Calculations on CaZrPd2Pb (Cmmm) (at 2 GPa) with DFT-PBE yield a computed band gap of 0.00 eV.
With revPBE, we obtain for orthorhombic Sn2Cu3Ag3 (Pmm2, no. 25) (sheared by +1.5% between the [010] and [001] axes) a computed band gap of 0.00 eV.
Calculations on a 2D slab of molybdenum diselenide (uniaxially strained in-plane by +2%, normal to a shortest lattice vector) with GFN1-xTB (tight binding) yield a computed band gap of 1.19 eV.
Calculations on monoclinic Si3CO8 (C2, no. 5) with DFT-PBE yield a computed band gap of 5.77 eV.
With DFT-PBEsol, we obtain for orthorhombic NbTi2N3 (Immm, no. 71) (biaxially strained by +2.25% in the (001) plane) a computed band gap of 0.00 eV.
Calculations on wurtzite cadmium telluride (input structure: wurtzite (B4)) with PBE0 yield a computed band gap of 2.15 eV. In the lab, CdTe (P63mc) shows a band gap of 1.47 eV (film, UV-Vis absorption).
With revPBE, we obtain for tetragonal SnHfSr2O6 (I4/m, no. 87) a computed band gap of 3.96 eV.
With HSE06@PBE, we obtain for monoclinic In2SeS (Cm, no. 8) (Cm chemical order, 50% hetero-pairs) a computed band gap of 1.16 eV.
Calculations on anatase titania (I41/amd, no. 141) (biaxially strained by -1% in the (110) plane) with DFT-HSE06 yield a computed band gap of 3.53 eV. In the lab, unstrained TiO2 (anatase, I41/amd) shows a band gap of 3.3 eV (powder, UV-vis diffuse reflectance).
Calculations on orthorhombic NbFePb2O6 (Pmm2, no. 25) (spins antiparallel between neighbouring (100) planes) with HSEsol yield a computed band gap of 2.90 eV. In experiments on PbFe0.5Nb0.5O3 (perovskite, Cm), the band gap is 2.67 eV (ceramic).
Calculations on Si2GeSn (P-4m2) with LAK yield a computed band gap of 0.71 eV.
With DFT (LDA), we obtain for trigonal GaInSc2O6 (P-3m1, no. 164) a computed band gap of 2.33 eV.